With PBEsol, we obtain for YZrAs<sub>2</sub> (space group R-3m) a bulk modulus B<sub>0</sub> of 105 GPa.

With r²SCAN, we obtain for Sc<sub>7</sub>ZrN<sub>8</sub> (space group Fm-3m) a shear elastic modulus of 173 GPa and an E-modulus of 411 GPa.

With r²SCAN, we obtain for ScZr<sub>3</sub>Ru<sub>4</sub>Te<sub>4</sub> (space group P-43m) a shear elastic modulus of 54 GPa and an E-modulus of 144 GPa.

Calculations on Bi<sub>3</sub>HfGeTa<sub>11</sub>O<sub>36</sub> (space group P1) with r2SCANh yield a volume per atom of 12 Å³/atom.

With r2SCANh, we obtain for BiAuO<sub>2</sub> (space group P-1) a ΔE<sub>f</sub> of -0.7 eV/atom.

With r2SCAN+rVV10, we obtain for a (0001) slab of In<sub>2</sub>Ta<sub>3</sub>S<sub>6</sub> (space group P-62m) a work function of 4.0 eV.

With r2SCAN+rVV10, we obtain for Ag<sub>2</sub>In<sub>2</sub>GeSe<sub>6</sub> (space group Cc) a crystal density of 5.73 g cm⁻³, an energy relative to competing phases of 7 meV per atom and a cohesive energy of the solid of 3.34 eV/atom.

Calculations on 6H hexagonal perovskite rubidium magnesium chloride with r2SCAN+rVV10 yield a volume per atom of 25 Å³/atom. Experimentally, it has a volume of 25.54 Å³/atom (diffraction).

Calculations on Ta2Ru3 (space group I4/mmm) with r²SCAN yield a bulk modulus B<sub>0</sub> of 253 GPa.

Calculations on ferberite (iron(II) tungstate) with r²SCAN yield an OER overpotential of 0.58 V, a Gibbs free energy change for converting adsorbed OH to adsorbed O of 1.81 eV, a ΔG(*OH) of 0.28 eV and an absolute deviation of ΔG_O − ΔG_OH from 1.6 eV of 0.21 eV.

Calculations on the (061) surface of Nd2Ni2In (space group Cmmm) (no spin) with r²SCAN yield a work function of 3.2 eV.

Calculations on a (311) slab of Ta<sub>2</sub>Os<sub>5</sub>GeB<sub>2</sub> (space group P4/mbm) with PBEsol yield a work function of 4.9 eV.

With r²SCAN, we obtain for a (001) slab of β-cuprous aluminate (remark: may be polar) a γ<sub>surf</sub> of 1.3 J m⁻².

With r²SCAN, we obtain for a (110) slab of ZrTi<sub>3</sub>O<sub>8</sub> (space group C2/c) (on: cation) a ΔE<sub>ads</sub>(H<sub>2</sub>O) at a metal/metalloid cation site of -0.92 eV, a ΔE<sub>ads</sub>(NH<sub>3</sub>) at a metal/metalloid cation site of -1.19 eV and an adsorption energy difference (H<sub>2</sub>O minus NH<sub>3</sub>) at a metal or metalloid cation site of 0.27 eV.

With r2SCAN+rVV10, we obtain for V2O5·3H2O (space group P1) a crystal density of 2.41 g cm⁻³ and a cohesive energy of the solid of 4.57 eV/atom. When V2O5(H2O)3 (navajoite) is measured, the density is 2.56 g/cm³.

Calculations on 1T-iridium ditelluride (face: (0 0 1)) with r²SCAN yield a contribution of {0001} to the surface area of the equilibrium crystal shape (ECS) of 49 %.